According to HSE06, Ba3Ge2MnO8 [P-3m1] has a theoretical minimum vertical gap between the valence and conduction bands of 4.44 eV.

At the HSE06 level, Lu2MgS4 thiospinel shows a theoretical minimum vertical gap between the valence and conduction bands of 2.88 eV and a theoretical fundamental gap including spin–orbit effects of 2.84 eV.

At the HSE06 level, K2MgZr2S6 [C2/m] shows a theoretical minimum vertical gap between the valence and conduction bands of 2.94 eV and a theoretical fundamental gap including spin–orbit effects of 2.44 eV.

At the HSE06 level, Br5ClRb2Ti [I4mm] shows a theoretical minimum vertical gap between the valence and conduction bands of 2.61 eV and a theoretical fundamental gap including spin–orbit effects of 2.50 eV.

At the r²SCAN+U level, NaNiO4Pd [Imma] shows a theoretical minimum vertical gap between the valence and conduction bands of 0.45 eV.

According to HSE06, Ba2BiO6Ta [R-3] has a theoretical minimum vertical gap between the valence and conduction bands of 3.65 eV, a theoretical fundamental gap including spin–orbit effects of 2.98 eV and a theoretical lowest direct bandgap including spin-orbit interaction of 3.01 eV. In the lab, Ba2BiO6Ta (R-3) shows a band gap of 3.2 eV (film, 40 nm, optical absorption).

According to r²SCAN+rVV10, KZnCrTe3 [P21/m] has a theoretical minimum vertical gap between the valence and conduction bands of 0.76 eV and a theoretical fundamental gap including spin–orbit effects of 0.39 eV.

According to HSE06, O4ThU [R-3m] has a theoretical minimum vertical gap between the valence and conduction bands of 2.60 eV.